formula, space group, functional, calculated electronic band gap [eV], measured
Na2BaMg(PO4)2, P-3m1, DD-r2SCANH with spin-orbit coupling, 9.19, -
SrPtSi, P213, DFT (r2SCAN), 0.00, -
rutile-type CrO₂, -, hybrid DFT (HSE06), 0.00, -
rhombohedral LiBiCdCl₆, "R3, #146", r2SCAN+rVV10, 4.07, -
orthorhombic GdLuAl₂O₆, "Pmn2₁, #31", DFT (r2SCAN), 5.09, -
rhombohedral Sr₃Ti₂Ta₂O₁₂, "R32, #155", hybrid DFT (HSE06), 3.54, -
rocksaline MgMoN₂, -, DFT (r2SCAN), 0.84, -
pararammelsbergite (NiAs₂), -, DFT (r2SCAN), 0.00, "NiAs2 (β, rammelsbergite, marcasite type, Pnnm): band gap = 0.05 eV (ceramic, thermal gap, approximate, from data at 400-500 K, resistivity vs temperature)"
tetragonal Ga₂TeS₂, "I4₁md, #109", hybrid DFT (HSE06), 3.05, -
cubic Cu₃PS₄, "P-43m, #215", hybrid DFT (HSE06), 0.82, -
Cu2ZnGeO4, P2/c, DD-r2SCANH with spin-orbit coupling, 2.66, -
monoclinic Ca₃V₂O₈, "C2/m, #12", hybrid DFT (HSE06), 5.09, "Ca3V2O8 (R3c): band gap = 3.55 eV (powder, UV-vis diffuse reflectance)"